First-principles data

With r2SCAN, we obtain for orthorhombic V2FePt3 in Cmmm, orthorhombic a max. atomic-sphere spin moment m_s of 3.15 μB. With r2SCAN, we obtain for cubic HfCoPtIn in F-43m, cubic a max. atomic-sphere spin moment m_s of 1.74 μB. With r2SCAN, we obtain for Cr2GeC MAX phase in P63/mmc a max. atomic-sphere spin moment m_s of 1.94 μB and a total energy of the lowest non-AM ordering minus that of the lowest AM ordering of -124 meV per magnetic atom. With r²SCAN+U, we obtain for tetragonal CsCrF3 in I4/mcm, tetragonal a max. atomic-sphere spin moment m_s of 3.07 μB and a total energy of the lowest non-AM ordering minus that of the lowest AM ordering of -20 meV per magnetic atom. With r²SCAN+rVV10, we obtain for rhombohedral La7CoBr12 in R-3, rhombohedral a max. atomic-sphere spin moment m_s of 0.91 μB. Calculations on Ra2CuMn(P2O7)2 in P1 with r²SCAN+U yield a max. atomic-sphere spin moment m_s of 4.15 μB. With r2SCAN, we obtain for Sc2Hf2Co3 in R-3m a max. atomic-sphere spin moment m_s of 1.08 μB. With r²SCAN+U, we obtain for monoclinic ZnNiF4 in C2/c, monoclinic a max. atomic-sphere spin moment m_s of 1.76 μB. With r²SCAN+U, we obtain for orthorhombic CaMo2O4 in Pnma, orthorhombic a max. atomic-sphere spin moment m_s of 1.67 μB and a total energy of the lowest non-AM ordering minus that of the lowest AM ordering of -78 meV per magnetic atom. With r2SCAN, we obtain for tetragonal MnAu6 in P4/mmm, tetragonal a max. atomic-sphere spin moment m_s of 4.31 μB. Calculations on tetragonal ScFeCo2C in P4/mmm, tetragonal with r2SCAN yield a max. atomic-sphere spin moment m_s of 1.65 μB. Calculations on cubic VCoIrZn in F-43m, cubic with r2SCAN yield a max. atomic-sphere spin moment m_s of 1.60 μB. With r²SCAN+U, we obtain for monoclinic CaV2O4 in P21/c, monoclinic a max. atomic-sphere spin moment m_s of 1.50 μB and a total energy of the lowest non-AM ordering minus that of the lowest AM ordering of -33 meV per magnetic atom. Experimentally, it has an ordered moment of 1.06 μB (antiferromagnetic low-temperature phase, for V, neutron powder diffraction). With r2SCAN, we obtain for monoclinic Ti2Cr4Zn3C3 in C2/c, monoclinic a max. atomic-sphere spin moment m_s of 1.50 μB and a total energy of the lowest non-AM ordering minus that of the lowest AM ordering of -57 meV per magnetic atom. With r2SCAN, we obtain for triclinic FeGe3 in P-1, triclinic a max. atomic-sphere spin moment m_s of 1.19 μB. Calculations on triclinic NH4FeBr3 in P1, triclinic with r²SCAN+U+rVV10 yield a max. atomic-sphere spin moment m_s of 3.61 μB. Calculations on Fr2Np2O7 in C2/m with r²SCAN+U yield a max. atomic-sphere spin moment m_s of 0.86 μB. With r2SCAN, we obtain for Pu5Pt3 in P63/mcm a max. atomic-sphere spin moment m_s of 5.06 μB and a total energy of the lowest non-AM ordering minus that of the lowest AM ordering of -91 meV per magnetic atom. Calculations on V2O3F3 in P1 with r²SCAN+U yield a max. atomic-sphere spin moment m_s of 0.66 μB. Calculations on YbAg3Cl6 in P-1 with r²SCAN+rVV10 yield a max. atomic-sphere spin moment m_s of 0.74 μB. Calculations on CsCrF4 in P-62m with r²SCAN+U yield a max. atomic-sphere spin moment m_s of 2.35 μB. With r2SCAN, we obtain for cubic ZrTaFe2 in Fm-3m, cubic a max. atomic-sphere spin moment m_s of 1.56 μB. With r²SCAN+rVV10, we obtain for monoclinic Cs2Cu2USe4 in C2/m, monoclinic a max. atomic-sphere spin moment m_s of 2.05 μB. Calculations on monoclinic Ti7Bi3 in C2/m, monoclinic with r2SCAN yield a max. atomic-sphere spin moment m_s of 0.92 μB. Calculations on PdPt2AuO6 in Cmmm with r2SCAN yield a max. atomic-sphere spin moment m_s of 0.41 μB. With r2SCAN, we obtain for monoclinic YSc3O in P21/c, monoclinic a max. atomic-sphere spin moment m_s of 0.19 μB and a total energy of the lowest non-AM ordering minus that of the lowest AM ordering of -8.6 meV per magnetic atom. Calculations on Mn2PS6 in P-31m with r²SCAN+rVV10 yield a max. atomic-sphere spin moment m_s of 2.70 μB. With r2SCAN, we obtain for Ti3Te in P21/m a max. atomic-sphere spin moment m_s of 0.47 μB. With r2SCAN, we obtain for rhombohedral Sc4CoNi2 in R-3m, rhombohedral a max. atomic-sphere spin moment m_s of 0.98 μB. Calculations on Sr5Np5O19 in P1 with r²SCAN+U yield a max. atomic-sphere spin moment m_s of 1.72 μB. Calculations on hexagonal chromium gallium carbide in P63/mmc, hexagonal with r2SCAN yield a max. atomic-sphere spin moment m_s of 1.84 μB and a total energy of the lowest non-AM ordering minus that of the lowest AM ordering of -174 meV per magnetic atom. Calculations on tetragonal MnIr6Zn in P4/mmm, tetragonal with r2SCAN yield a max. atomic-sphere spin moment m_s of 3.22 μB.